{"formula": "La5Ag", "sg": "P4/mmm", "case": "+3% biaxial (110) strain at constant perpendicular cell length", "xc": "hybrid DFT (HSE06)", "calculated band gap [eV]": 0.0}
{"formula": "ZnTiGa2", "sg": "P4/mmm", "xc": "MS-B86bl", "density of states within about 0.2 eV of the Fermi level [states/eV per atom]": 0.274, "mean Fermi velocity [10⁵ m/s]": 7.158}
{"formula": "Li3Ga", "sg": "Fm-3m", "case": "-2.4% biaxial strain parallel to (110)", "xc": "hybrid DFT (HSE06)", "calculated band gap [eV]": 0.0}
{"formula": "V9Ti2Re", "sg": "Cmmm", "case": "+1% biaxial strain parallel to (010)", "xc": "DFT (PBEsol)", "density of states within about 0.4 eV of the Fermi level [states/eV per atom]": 1.483, "energy relative to the unstrained cell [meV/atom]": 1.957, "mean in-plane stress, positive in tension [GPa]": 1.863}
{"formula": "MgCuO2", "sg": "Cmme", "xc": "r²SCAN+D3(BJ)", "density of states within about 0.2 eV of the Fermi level [states/eV per atom]": 0.253}
{"formula": "Pt2B", "sg": "I4/mcm", "case": "using the Co2B cell parameters", "xc": "hybrid DFT (HSE06)", "calculated band gap [eV]": 0.0}
{"formula": "Pt3Rh", "sg": "Pm-3m", "case": "at 2 GPa", "xc": "SCAN", "remark": "doubtful", "mean Fermi velocity [10⁵ m/s]": 3.493}
{"formula": "Cd2AsI", "sg": "I-42d", "xc": "optB88-vdW", "volume [Å³ per atom]": 35}
{"formula": "CsLaTe2", "sg": "P6_3/mmc", "xc": "PET-MAD-S 1.6 (machine-learned potential)", "elastic constant C44 [GPa]": 16.20, "Poisson's ratio (Hill average)": 0.251, "longitudinal speed of sound in a polycrystal [km/s]": 2.898, "transverse speed of sound in a polycrystal [km/s]": 1.670, "elastic Debye temperature [K]": 157.0}
{"formula": "CaYIr4", "sg": "F-43m", "xc": "r²SCAN+SOC", "density of states within about 0.4 eV of the Fermi level [states/eV per atom]": 0.780}
{"formula": "Al3GaS2Se4", "sg": "Cm", "xc": "r²SCAN+D4", "remark": "doubtful: it includes the strain energy of another functional's geometry", "formation energy [eV per atom]": -1.0}
{"formula": "ordered InAs0.8Sb0.2", "sg": "I-4m2", "case": "uniaxial [001] strain of +2.4%", "xc": "HISS+SOC", "volume [Å³ per atom]": 29}
{"formula": "Y3Co2Zn", "sg": "P4/mmm", "xc": "hybrid DFT (HSE06)", "bulk modulus [GPa]": 64}
{"formula": "ordered Ga0.5Al0.5As", "sg": "P3m1", "xc": "TASK", "calculated band gap [eV]": 1.8}
{"formula": "ordered HgS0.5Te0.5", "sg": "R3m", "xc": "MACE-MPA-0 (machine-learned potential)", "lowest optical phonon at the zone centre (negative if imaginary) [cm⁻¹]": 20.93}
{"formula": "Ba2RhNbO6", "sg": "Fm-3m", "xc": "hybrid DFT (HSE06)", "formation energy [eV per atom]": -2.5}
{"formula": "Pt3Te2", "sg": "R32", "xc": "DFT (r2SCAN)", "resistivity from phonons at 300 K (in the basal plane) [μΩ cm]": 20.60, "resistivity from phonons at 300 K (along c) [μΩ cm]": 22.72, "electron-phonon coupling constant λ": 0.264, "electrons' mean free path at 300 K [nm]": 11.31}
{"formula": "ordered Al0.5In0.5Se2", "sg": "C2/m", "xc": "rVV10", "formation energy [eV per atom]": -0.5}
{"formula": "ScIn3Ga2N6", "sg": "P3m1", "xc": "hybrid DFT (HSE06)", "remark": "without LO-TO splitting", "highest zone-center phonon [cm⁻¹]": 707}
{"formula": "Ba2HfTiRh2Sb4", "sg": "C222", "xc": "DFT (PBEsol)", "volume [Å³ per atom]": 26}
{"formula": "CrAlS3", "sg": "Cmc2_1", "xc": "r²SCAN+rVV10", "volume [Å³ per atom]": 19}
{"formula": "NbIrPb", "sg": "F-43m", "xc": "v2-sregTM", "calculated band gap [eV]": 0.8}
{"formula": "LiNbPtCd", "sg": "F-43m", "xc": "PET-OMat-S (machine-learned potential)", "volume [Å³ per atom]": 16}
{"formula": "Nb4C2PS", "sg": "P-6m2", "xc": "SevenNet-l3i5 (machine-learned potential)", "formation energy [eV per atom]": -0.8}
{"formula": "MnPd2Ga", "sg": "Fm-3m", "xc": "HSEsol", "volume [Å³ per atom]": 14}
{"formula": "ScGaSb2S6", "sg": "Pm", "xc": "DFT (PBEsol)", "density [g/cm³]": 3.846, "mean distance to the nearest neighbour [Å]": 2.458, "lattice constant a [Å]": 6.252, "lattice constant b [Å]": 3.646, "lattice constant c [Å]": 10.86, "mean distance from the Sb site to its 6 nearest neighbours [Å]": 2.801}
{"formula": "CoPtNi2N", "sg": "P4/mmm", "xc": "M06-SX", "remark": "not the ground state; doubtful", "magnetic moment [μB per atom]": 0.3}
{"formula": "HfSn2S6", "sg": "R-3", "xc": "PET-OMat-S+D3(BJ) (machine-learned potential)", "elastic constant C44 [GPa]": 12.00, "Poisson's ratio (Hill average)": 0.259}
{"formula": "SrMgZnGa2", "sg": "I-4m2", "xc": "mBEEF", "density of states within about 0.2 eV of the Fermi level [states/eV per atom]": 0.407}
{"formula": "TiMo2TaSi4", "sg": "Pmm2", "case": "uniaxial [010] strain of +3%", "xc": "hybrid DFT (HSE06)", "calculated band gap [eV]": 0.0}
{"formula": "rutile ruthenium dioxide", "case": "-1.5% biaxial strain parallel to (001)", "experimental value": "unstrained RuO2 (P42/mnm): volume 10.46 Å³/atom (diffraction)", "xc": "DFT (PBEsol)", "volume [Å³ per atom]": 10}
{"formula": "Zr2Sn2PtS10", "sg": "P-3m1", "xc": "r²SCAN+rVV10", "formation energy [eV per atom]": -1.1}